PET-OMat-S (machine-learned potential) predicts that Co3Mn3Sn2 [P4mm, #99] (remark: not the ground state) has an enthalpy of formation of 0.1 eV per atom.

PBEsol predicts that Ga2LiNaTe4 [P-42_1m, #113] (remark: doubtful) has an average volume per atom of 31 Å³/atom.

In experiments on unstrained O2Te (P41212), the band gap is 3.58 eV (powder, 295 K, diffuse reflectance). PBE gives γ-O2Te (ε_[100] = +2.4%, uniaxial) a theoretical electronic band gap of 2.9 eV.

PBE predicts that YIn2AlN4 [I4/mmm] (at 2 GPa) has a lowest optical-branch frequency at the BZ center (negative for an imaginary mode) of -292.4 1/cm.

PBE gives ordered Sc0.5Al0.5N [R-3m, #166] a lowest optical-branch frequency at the BZ center (negative for an imaginary mode) of 205.2 1/cm and a mean high-frequency relative permittivity of 8.031.

PET-OMAD-S (machine-learned potential) gives Ti2GaB [P63/mmc] a G_Hill of 62.16 GPa, a Hill-averaged Young's modulus of 157.2 GPa, a C11 of 180.2 GPa, a C12 of 83.45 GPa, a C13 of 72.59 GPa and a C33 of 183.8 GPa.

LDA gives HfO5W [Pmma, #51] (remark: doubtful: the gap is so narrow that the bands may be crossed or inverted) a theoretical electronic band gap of 0.1 eV.

PBEsol gives a free-standing 2D crystal of Bi2MgSe4 an average nearest-neighbor distance ⟨dNN⟩ of 2.764 angstrom, a thickness between the outermost atoms of 10.31 angstrom, an a-axis lattice constant of 4.403 angstrom and an average of the 4 shortest interatomic distances from the Bi site of 2.794 angstrom.

PBE predicts that Au3Cu4InSn4 [P4mm, #99] ((001)-plane biaxial strain: +1.6%, cell clamped out of plane) has an average DOS within approximately ±0.4 eV of the Fermi level of 0.342 states/eV per atom and an average of the two in-plane principal stresses (tension taken as positive) of 2.353 GPa.

PBE+D3(BJ) predicts that NbWS4 [P-6m2] (-1% biaxial strain in the (0001) plane) (remark: without LO-TO splitting) has a maximum zone-center phonon frequency (no LO-TO splitting) of 426 1/cm.

PBEsol gives Cu2GaInO4 [P-3m1, #164] (under +2.25% shear between [1-100] and [0001]) (remark: without LO-TO splitting) a maximum zone-center phonon frequency (no LO-TO splitting) of 724 1/cm.

PBE predicts that Al4AsN3 [P-43m, #215] has an enthalpy of formation of -0.8 eV per atom.